| Compound | Space group | Case | Method | Remark | Result | measured |
|---|---|---|---|---|---|---|
| trigonal tungsten molybdenum nitride WMoN2(11-20) surface | P3m1, trigonal | film 4.4 angstroms in thickness | DFT (PBE) | - | density of states within about 0.2 eV of the Fermi level 0.484 states/eV per atom | - |
| orthorhombic Cd5STe4 | Imm2, orthorhombic | - | DFT-LDA | - | formation energy -0.41 eV per atom | - |
| monoclinic manganese oxide Mn5O8 | C2/m, monoclinic | - | optB88-vdW | - | largest spin moment on one atom 4.125 μB | ordered moment = 2.4 μB (for Mn, 9 K, neutron powder diffraction) |
| Bi6SSe3Te5 | - | two-dimensional crystal | HSE06 hybrid DFT | doubtful: it includes the strain energy of another functional's geometry | energy of mixing from Bi2Te2Se and Bi2S2Se as such sheets 11.99 meV/atom | - |
| scheelite-type PWO(001) surface | I41/a, tetragonal | film 11.9 angstroms in thickness | DFT (PBEsol) | - | ionization energy 7.09 eV | - |
| trigonal Al3B4Ga2N12Sc3 | P3, trigonal | - | MACE-MPA-0 (machine-learned potential) | - | volume 9.9 Å³ per atom | - |
| hexagonal tungsten molybdenum sulfide WMoS4 | P-6m2, hexagonal | antimony replacing tungsten (SbW), 1 out of 4 | PBE+D3(BJ) | - | substitution energy 5.46 eV | - |
| trigonal zirconium tin selenide ZrSn3Se8 | P-3m1, trigonal | two-dimensional crystal, 2 layers thick | PBE+D3(BJ) | - | cleavage energy 0.41 J/m² | - |